Calculated properties

With SG4, we obtain for CsMg4P2As (space group P4/mmm) a min. optical phonon freq. at Γ (imag. as negative) of 37.76 cm⁻¹.

With SevenNet-l3i5 (machine-learned potential), we obtain for MnZn12 (space group Im-3) (fixed MnAl12 cell) a min. optical phonon freq. at Γ (imag. as negative) of 44.75 cm⁻¹.

With DFT (PBEsol), we obtain for AuSnSb (space group F-43m) a min. optical phonon freq. at Γ (imag. as negative) of 93.11 cm⁻¹.

With PET-OMat-S (machine-learned potential), we obtain for Ba3SrGe2S8 (space group Pm) a min. optical phonon freq. at Γ (imag. as negative) of -35.04 cm⁻¹.

With DFT (PBEsol), we obtain for ordered CdS0.75Te0.25 (space group Cm) (-0.5% strain applied along the [100] axis) a min. optical phonon freq. at Γ (imag. as negative) of 29.11 cm⁻¹.

In the lab, GeO2 (P42/mnm) shows a thermal conductivity of 52.9 W/(m K) (film, 1100 nm, along c, 300 K, time-domain thermoreflectance). With DFT (PBEsol), we obtain for β-cristobalite-type GeO2 (space group I-42d) (biaxially strained by +2% in the (001) plane) a min. optical phonon freq. at Γ (imag. as negative) of 144.9 cm⁻¹, a lattice thermal conductivity (κ_xx + κ_yy + κ_zz)/3 at 300 K of 9.546 W/(m K), a lattice thermal conductivity κ_⊥ (normal to c) at 300 K of 11.04 W/(m K), a c-axis lattice thermal conductivity at 300 K of 6.566 W/(m K) and a mean phonon thermal conductivity κ_ph at 300 K, excluding phonon-isotope scattering of 9.667 W/(m K).

Calculations on Ta2PdAuAl2 (space group C2/m) with DFT (PBEsol) yield a min. optical phonon freq. at Γ (imag. as negative) of 58.01 cm⁻¹.

Calculations on CdTiSeO6 (space group P312) with DFT (PBEsol) yield a min. optical phonon freq. at Γ (imag. as negative) of 58.91 cm⁻¹, a mean clamped-ion dielectric constant of 5.212 and a n_avg (long-wavelength limit, mean over directions) of 2.283.

With PET-OMAD-S (machine-learned potential), we obtain for Zn4S3Te (space group R3m) (-4.5% uniaxial strain along [0001], other dimensions held) a min. optical phonon freq. at Γ (imag. as negative) of 34.20 cm⁻¹.

With r2SCAN meta-GGA, we obtain for half-Heusler MgPtSb (biaxially strained by +1% in the (110) plane) a min. optical phonon freq. at Γ (imag. as negative) of 128.7 cm⁻¹.

Calculations on ordered FrNa3Te1.5Se0.5 (space group Fmm2) with PET-MAD-S 1.6 (machine-learned potential) yield a min. optical phonon freq. at Γ (imag. as negative) of 30.20 cm⁻¹.

With r2SCAN meta-GGA, we obtain for Na4InI5 (space group Immm) a min. optical phonon freq. at Γ (imag. as negative) of 27.04 cm⁻¹.

Calculations on SrPd (space group R-3m) with PET-MAD-S 1.6 (machine-learned potential) yield a min. optical phonon freq. at Γ (imag. as negative) of 68.24 cm⁻¹.

Calculations on VIr3 (space group Pm-3m) (+1.5% uniaxial strain along [001]) with DFT (PBEsol) yield a min. optical phonon freq. at Γ (imag. as negative) of 114.0 cm⁻¹.

Calculations on La2CoNiO6 (space group R-3) ([11-20]–[1-100] shear strain: +1.2%) with r2SCAN meta-GGA yield a min. optical phonon freq. at Γ (imag. as negative) of 74.34 cm⁻¹.

With r²SCAN+rVV10, we obtain for SnFe2I6 (space group C2/m) a min. optical phonon freq. at Γ (imag. as negative) of 31.55 cm⁻¹.